Simulation summary

HSE06+D3 gives a two-dimensional crystal of W₂Nb₂O₁₁ [R3̄m] (number of layers: 1) a calculated smallest direct gap of 3.847 eV.

HSEsol gives AlYCO [R3̄m] a calculated smallest direct gap of 1.915 eV.

rev-vdW-DF2 gives a sheet of 4H-PbI2 [P63mc] (1 layer) a calculated smallest direct gap of 2.876 eV. As measured, PbI2 (P63mc) has an optical gap of 2.58 eV (nanostructure, 3 layers, 3 nm, 4 K, exciton photoluminescence peak wavelength).

r2SCAN+D3(BJ)+SOC gives a (010) slab of SnCsFBr₂ [P2₁/m] (10.9 Å thick layer) a calculated smallest direct gap of 2.569 eV.

BEEF-vdW predicts that HfLa₂MgO₆ [R3̄] has a calculated smallest direct gap of 4.226 eV.

HSE06+D3(BJ) gives a two-dimensional crystal of Ta₃CSe₃ [R3̄] (number of layers: 1) (remark: doubtful) a calculated smallest direct gap of 0.435 eV.

DFT-r2SCAN predicts that the (010) surface of BeHgZnTe3 [Imm2] (8.5 Å film) has a calculated smallest direct gap of 1.540 eV.

DFT-HSE06 predicts that a two-dimensional crystal of HfSn₂SiO₆ [R3] (number of layers: 1) has a calculated smallest direct gap of 5.037 eV.

DFT (LDA) gives SrS₃ [P4̄2₁m] a calculated smallest direct gap of 1.445 eV.

HISS gives the (11-20) surface of Hg2Zn3SeTe4 [R3m] (8.7 Å film) a calculated smallest direct gap of 2.127 eV.

DFT-HSE06 gives ZnCd₃S₂Se₂ [Amm2] a calculated smallest direct gap of 1.214 eV.

r2SCAN+SOC predicts that a (100) slab of SnAuBa [Imm2] (4.9 Å thick layer) has a calculated smallest direct gap of 0.341 eV.

mTASK gives the (110) surface of BaZrWN4 [P21/m] (8.0 Å film) (remark: doubtful: the cells may differ in a second way, such as a distortion that only some of them made, so their differences needn't come from the stated change) a calculated smallest direct gap of 2.784 eV.

DFT-HSE06 gives SnS [Cmc21] a calculated smallest direct gap of 1.576 eV. As measured, SnS (orthorhombic, Pnma) has a smallest direct gap of 1.3 eV (approximate).

HSEsol gives NbFrF₆ [R3̄] a calculated smallest direct gap of 7.588 eV.

HSEsol predicts that the (10-10) surface of MgZn2F6 [P-31m] (8.8 Å film) has a calculated smallest direct gap of 6.856 eV.

DFT-HSE06 predicts that the (11-20) surface of CaSb [R3m] (7.2 Å film) has a calculated smallest direct gap of 0.392 eV.

HSE06+D3(BJ) gives a two-dimensional crystal of Zr₃S₂Se₄ [C2/m] (number of layers: 1) a calculated smallest direct gap of 1.499 eV and a hole mass (harmonic mean over directions) of 0.209 m_e.

HSE06+D3(BJ) predicts that a two-dimensional crystal of Bi₂Sb₂S₃Se₃ [Pmc2₁] (number of layers: 1) has a calculated smallest direct gap of 1.585 eV and a hole mass (harmonic mean over directions) of 0.997 m_e.

DFT-HSE06 gives a (311) slab of BaB₆ [Pm3̄m] (3.8 Å thick layer) a calculated smallest direct gap of 0.502 eV.

r2SCAN+D4 gives YbBr₂ [Pnnm] (remark: 4f levels left out) a calculated smallest direct gap of 5.237 eV.

DFT (LDA) gives a (010) slab of Hf₂N₂O [P2₁/m] (3.4 Å thick layer) a calculated smallest direct gap of 2.070 eV.

HISS predicts that a (001) slab of GaAgOS [P2₁/c] (8.7 Å thick layer) has a calculated smallest direct gap of 3.430 eV.

DFT-HSE06 gives a (010) slab of Bi₂BaO₆ [Fddd] (8.1 Å thick layer) a calculated smallest direct gap of 2.926 eV. Experiment gives bulk Bi2BaO6 (P-31m) an optical gap of 2.6 eV (diffuse reflectance).

DFT-HSE06 gives the (110) surface of BeSiSb2 [I-42d] (8.2 Å film) a calculated smallest direct gap of 1.185 eV.

DFT-r2SCAN gives a (112̄0) slab of Zn₃HgS₄ [P3m1] (5.8 Å thick layer) a calculated smallest direct gap of 2.477 eV.

PBE0@PBE predicts that a two-dimensional crystal of 2H-CdI₂ [P3̄m1] (thickness of 4 layers) has a calculated smallest direct gap of 4.147 eV. As measured, CdI2 (P63mc) has a smallest direct gap of 3.8 eV (at an unstated temperature, by optical reflectivity, on a single crystal).

LAK predicts that PoGa₂Se₄ [I4/m] has a calculated smallest direct gap of 2.181 eV.

DFT-r2SCAN gives a (010) slab of Ba₂SiO₂S₂ [P2₁/m] (12.1 Å thick layer) a calculated smallest direct gap of 3.742 eV.

HISS gives a two-dimensional crystal of In₄Se₃S [Pm] (thickness of 2 layers) a calculated smallest direct gap of 2.269 eV.

DFT-HSE06 gives the (110) surface of Ti3Te4 [C2/m] (7.1 Å film) a calculated smallest direct gap of 0.318 eV.

GW (G0W0@r2SCAN) gives a two-dimensional crystal of ZrHf₄Se₁₀ [C2/m] (number of layers: 1) a calculated smallest direct gap of 2.575 eV.